Calculated properties

orthorhombic AgAuLa2Mg4 (No. 38) by PBEsol -> formation energy -0.37 eV per atom
tetragonal C4CoN6 (No. 136) by rev-vdW-DF2 -> largest spin moment on one atom 0.858 μB [lab value: C4CoN6 (Pnnm): ordered moment = 2.67 μB (for Co, neutron powder diffraction)]
orthorhombic O4TiV (No. 44), (010) facet, 9.4 Å thick film by LDA+U (remark: doubtful: it includes the strain energy of another functional's geometry) -> surface energy 0.85 J/m²
hexagonal CrRh3 (No. 187), (11-20) facet, 8.0 Å thick film by HSE06 -> work function 4.28 eV